Calculated properties

[TM] LiFePO4 (Cmcm), neutral Fe vacancy, 28-atom cell, from the pure elements (remark: doubtful: it includes the strain energy of another functional's geometry): defect formation enthalpy ΔH_f = 4.06 eV
[HSE] monoclinic Au3SnP7 (P21/m, No. 11), Al substituting for Sn, sublattice concentration 1/4: computed largest energy gap near the Fermi level = 0.425 eV, computed energy separation between the highest filled and lowest empty states = 0.000 eV
[r²SCAN] cubic Cs2RbScF6 (Fm-3m, No. 225): atomic volume = 20.6 Å3/atom
[r²SCAN+SOC] trigonal HgSbAs (P3m1, No. 156), (11-20) face, 15.8-Å-thick slab: workfunction = 4.29 eV
[LDA+SOC] cubic CoPtZn2 (Fm-3m, No. 225), (110) face, 4.2-Å-thick slab: net spin moment = 0.29 μB per atom
[SevenNet-0 (machine-learned potential)] rhombohedral Zr2Ir3In2 (R-3m, No. 166): polycrystalline shear modulus in the Voigt-Reuss-Hill approximation = 26.56 GPa, polycrystalline Young's modulus (Hill) = 74.80 GPa, c11 = 186.2 GPa, c12 = 134.1 GPa, c13 = 103.2 GPa, c33 = 173.1 GPa
[AM05] pyrite-type PbO2 (Pa-3, No. 205), Sb substituting for Pb, sublattice concentration 1/8 (remark: doubtful): substitution energy E_sub = -2.32 eV
[rev-vdW-DF2] trigonal TiPtTe4 (P-3m1, No. 164): N(E) within ~0.4 eV of E_F = 0.517 states/eV per atom
[GGA-PBEsol] monoclinic Y2Cr2C3 (C2/m, No. 12), P substituting for C (3-fold site), sublattice concentration 1/12: N(E) within ~0.4 eV of E_F = 0.620 states/eV per atom
[GGA-PBEsol] Sr2CaI6, freestanding sheet: valence band maximum below the vacuum level = 6.80 eV
[GGA-PBEsol] L12 ZrAl3, (111) face, 9.4-Å-thick slab: nearest-neighbor distance averaged over all atoms = 2.816 Å, film thickness (nucleus to nucleus) = 7.429 Å, shortest interatomic distance = 2.772 Å
[MACE-MPA-0 (machine-learned potential)] double perovskite Ba2DySbO6: atomic volume = 15.4 Å3/atom [experimental value: volume 14.98 Å³/atom (diffraction)]
[LDA] trigonal B6P2AsSb3 (P3m1, No. 156), neutral Sb self-interstitial, 48-atom supercell, elemental reference states (remark: doubtful: it includes the strain energy of another functional's geometry): defect formation enthalpy ΔH_f = 6.23 eV
[WC] tetragonal Ta2Al (I4/mcm, No. 140), (101) face, 5.9-Å-thick slab (remark: doubtful: it includes the strain energy of another functional's geometry): surface energy per unit area = 2.62 J m-2
[HSE] monoclinic Sr2ZnNSb (P21/m, No. 11), neutral antisite Sr on the Zn sublattice, 30-atom supercell: computed largest energy gap near the Fermi level = 0.948 eV, computed energy separation between the highest filled and lowest empty states = 0.948 eV
[r²SCAN+D3(BJ)] rhombohedral LaLuO3 (R-3, No. 148) (remark: doubtful: it includes the strain energy of another functional's geometry): heat of formation = -3.80 eV atom⁻¹
[SCAN] triclinic SnSiS2Se2 (P1, No. 1): directionally averaged hole effective mass (harmonic mean) = 0.561 m_0
[GGA-PBEsol] monoclinic Sr3Al2As4 (C2/c, No. 15), Ni substituting for Al, sublattice concentration 1/8: net μ_spin per cell = 0.992 μB, maximum local spin moment = 0.432 μB
[r²SCAN] orthorhombic Rb2Co2NiS4 (Fmmm, No. 69), (110) face, 4.9-Å-thick slab: surface energy per unit area = 0.68 J m-2
[HSE] LaYO2, (11-20)-oriented film, ~13 Å thick, indexed on the ordered crystal's axes, outermost La replaced by Lu: computed energy band gap = 0.00 eV
[r²SCAN+rVV10] Bi2Te3 (Pnma): computed energy band gap = 0.74 eV [experimental value: Bi2Te3 (R-3m): band gap 0.15 eV (300 K)]
[GGA-PBEsol] tetragonal Sc2Zr2Ag (I4/mmm, No. 139), (110) face, 6.7-Å-thick slab: computed energy band gap = 0.00 eV
[vdW-DF] orthorhombic MgHgS2 (Pmc21, No. 26), (010) face, 14.0-Å-thick slab: valence band maximum below the vacuum level = 6.05 eV
[HSE] tetragonal FePtNi2 (I4/mmm, No. 139), (100) face, 7.3-Å-thick slab (remark: doubtful: it includes the strain energy of another functional's geometry): surface energy per unit area = 1.99 J m-2